Computed values

rock-salt tin monosulfide [#225] by r2SCAN -> average volume per atom 24.5 Å³ per atom [experiment: volume 24.39 Å³/atom (diffraction)]
Li$_4$TiCr$_3$O$_8$ (lithium titanium chromium oxide) [#12] by PBE+U -> average volume per atom 9.2 Å³ per atom
LiPbI3 [Pm-3m] by PET-OMAD-S (machine-learned potential) -> average volume per atom 47.9 Å³ per atom
Ti2CN [C2/m], R-3m order by PBEsol -> average volume per atom 9.6 Å³ per atom